Computed values

[WC] C1 N1 Ti2 in #166, (11-20)-oriented surface, 9.1 Å film: E_vac − EF = 3.37 eV
[DFT-PBEsol] anatase TiO2, (110)-oriented surface, 4.0 Å film: mean nearest-neighbour distance = 1.820 Å, film thickness (nucleus to nucleus) = 2.792 Å, shortest interatomic distance = 1.781 Å
[DFT-PBE] Y2C electride, (11-20)-oriented surface, 9.0 Å film: density of states N(E) averaged over approximately EF ± 0.2 eV = 1.008 states/eV per atom
[hybrid DFT (HSE06)] ScCuS2 in P3m1, (11-20) surface, 7.5 Å film: calculated energy band gap = 2.56 eV; vs experiment: bulk ScCuS2 (P3m1): band gap = 2.05 eV (powder, diffuse reflection spectroscopy)
[PBE+D3(BJ)] ordered GaSe0.5S0.5 in #8, atomically thin sheet, 1 layer: energy of cleavage = 0.27 J/m²
[DFT (r2SCAN)] ordered Cd0.75Hg0.25Se in #6 (remark: doubtful: it includes the strain energy of another functional's geometry): E_form = -0.62 eV atom⁻¹
[BLYP] Ni4AuCuSn2 in R-3m, Cd substituting for Sn, 1 in 8: density of states N(E) averaged over approximately EF ± 0.4 eV = 0.548 states/eV per atom
[revTPSS] ordered Sc0.6In0.2Al0.2N in #44, (010)-oriented surface, 4.5 Å film (remark: doubtful: it includes the strain energy of another functional's geometry): surface energy = 1.08 J/m²